First-principles data

## Ge2Si2TaW [C2]
DFT (PBE) results
volume: 15.3 Å3/atom

## CoFe4Ni4Pt [Pm]
DFT (PBE) results
volume: 11.8 Å3/atom

## AlGa3N4 [P3m1]
DFT-LDA results
volume: 11.0 Å3/atom

## BaO6SrZr2 [Imm2]
rigid-ion Morse (force field) results
volume: 14.5 Å3/atom

## HgMgS6Zn4 [R3m]
DFT (PBEsol) results
volume: 21.2 Å3/atom

## Ba2HfO4 [I4/mmm], at 8 GPa
DFT (PBEsol) results
volume: 15.6 Å3/atom

## BaTe3Ti [P63/mmc]
r2SCAN meta-GGA results
volume: 32.6 Å3/atom

## CsCl-type LiPd [Pm-3m]
DFT (PBE) results
volume: 13.4 Å3/atom
lab value: volume 13.31 Å³/atom (diffraction)

## CuO2Sn [P4mm]
DFT-LDA results
volume: 15.0 Å3/atom

## TiMoN2 [P3m1]
r2SCAN meta-GGA results
volume: 11.9 Å3/atom

## B1 FLi
SCAN results
volume: 8.1 Å3/atom
lab value: volume 8.17 Å³/atom (diffraction)

## O6Pb2SnTi [Imm2]
DFT (PBEsol) results
volume: 13.0 Å3/atom

## InGaAlAs3 [P3m1]
r2SCAN meta-GGA results
volume: 24.6 Å3/atom

## Cd2MgSe3 [P3m1], +1.5% uniaxial strain along [1-100]
PET-OMAD-S (machine-learned potential) results
volume: 27.6 Å3/atom

## NbO6Sr2Ti [P4/mmm]
r2SCAN meta-GGA results
volume: 12.6 Å3/atom

## α-quartz O2Si
non-SCC DFTB (tight binding) results
volume: 12.3 Å3/atom
lab value: volume 12.62 Å³/atom (diffraction)

## As3Ga4P [Cm]
SevenNet-l3i5 (machine-learned potential) results
volume: 22.9 Å3/atom

## Al2HfO6Sr [P4/mmm]
MACE-MPA-0 (machine-learned potential) results
volume: 10.3 Å3/atom

## Co3NiRuSi10 [Cm], at 4 GPa
DFT (PBEsol) results
volume: 12.7 Å3/atom

## Ag2In3 [P-3m1]
r2SCAN meta-GGA results
volume: 22.9 Å3/atom

## CuS [P42/mmc], at 20 GPa
DFT (PBE) results
volume: 15.2 Å3/atom
lab value: CuS (P63/mmc) at ambient pressure: volume 16.82 Å³/atom (55 K, diffraction)

## CoIrMo2 [P3m1], +0.5% biaxial strain in the (0001) plane
PET-OMat-S (machine-learned potential) results
volume: 14.4 Å3/atom

## Ga7Ni3Pd4 [R3]
DFT (PBE) results
volume: 14.1 Å3/atom

## AuGaSSe [Cm]
PBE+D3(BJ) results
volume: 21.4 Å3/atom

## hexagonal B2Ta
r2SCAN meta-GGA results
volume: 9.1 Å3/atom
lab value: volume 8.90 Å³/atom (diffraction)

## IMgNZn [R3m]
r2SCAN meta-GGA results
volume: 17.1 Å3/atom

## Al2Cu [Immm]
DFT (PBE) results
volume: 14.7 Å3/atom
lab value: Al2Cu (I4/mcm): volume 14.96 Å³/atom (diffraction)

## β-AsLi3O4
DFT (PBEsol) results
volume: 10.5 Å3/atom

## Ge2Si3 [Imm2]
PET-OMat-S (machine-learned potential) results
volume: 21.6 Å3/atom

## As2BaCa2 [Cmc21]
DFT (PBE) results
volume: 31.6 Å3/atom

## Janus SnSSe [P3m1]
PET-MAD-S 1.6+D3(BJ) (machine-learned potential) results
volume: 24.4 Å3/atom

## ε-FeSi [P213], -1% biaxial strain in the (111) plane
DFT (PBE) results
volume: 10.8 Å3/atom